{"formula": "Al2TaTi", "sg": "Pmmm", "case": "1.5 GPa", "xc": "DFT (PBEsol)", "theoretical band gap [eV]": 0.00}
{"formula": "GaIn4ScN6", "sg": "P3m1", "xc": "DFT-LDA", "theoretical band gap [eV]": 0.46}
{"formula": "NiPdGeSi", "sg": "Pmc2_1", "xc": "DFT (PBEsol)", "theoretical band gap [eV]": 0.00}
{"formula": "Rb4SeS4", "sg": "P-43m", "case": "strained +3% in shear between [110] and [001]", "xc": "HSE06@PBE", "theoretical band gap [eV]": 1.87}
{"formula": "NbSrO2S", "sg": "P4/mmm", "xc": "DFT (PBE)", "theoretical band gap [eV]": 0.00}
{"formula": "RuTiW2O8", "sg": "Cm", "xc": "DFT-LDA", "theoretical band gap [eV]": 0.00}
{"formula": "monoclinic Nb6C5", "sg": "C2/m", "case": "(001) plane strained biaxially by +2.4%", "xc": "AM05", "theoretical band gap [eV]": 0.00, "experiment": "unstrained Nb6C5 (phase not stated): band gap 0 eV (a metal, no gap)"}
{"formula": "rhombohedral molybdenum disulfide", "case": "(0001) plane strained biaxially by -1%", "xc": "HSE06@PBE", "theoretical band gap [eV]": 1.26}
{"formula": "Sn7C", "sg": "P-43m", "case": "(001) plane strained biaxially by -4.5%", "xc": "DFT (r2SCAN)", "theoretical band gap [eV]": 0.00}
{"formula": "ZrGe2SiO8", "sg": "Imm2", "case": "at 4 GPa", "xc": "optB88-vdW", "theoretical band gap [eV]": 2.15}
{"formula": "HfSiC2", "sg": "R3m", "xc": "DFT (r2SCAN)", "theoretical band gap [eV]": 1.56}
{"formula": "ordered Si0.25Ge0.75", "sg": "P6_3mc", "xc": "PBE0", "theoretical band gap [eV]": 1.39}
{"formula": "Sr2InTaO6", "sg": "C2/m", "xc": "DFT (PBEsol)", "theoretical band gap [eV]": 3.97, "experiment": "Sr2InTaO6 (P21/c): band gap 3.84 eV (powder, diffuse reflectance)"}
{"formula": "SnSb2Te4", "case": "ultrathin sheet", "xc": "PBE+SOC", "theoretical band gap [eV]": 0.40}
{"formula": "wurtzite aluminum antimonide", "xc": "DFT (PBE)", "theoretical band gap [eV]": 1.01, "experiment": "AlSb (sphalerite, F-43m): band gap 1.6 eV (298 K)"}
{"formula": "MgZn2O3", "sg": "P3m1", "xc": "HSE06@PBE", "theoretical band gap [eV]": 2.99, "experiment": "MgZn2O3 (alloy, P63mc): band gap 3.99 eV (film, optical transmission)"}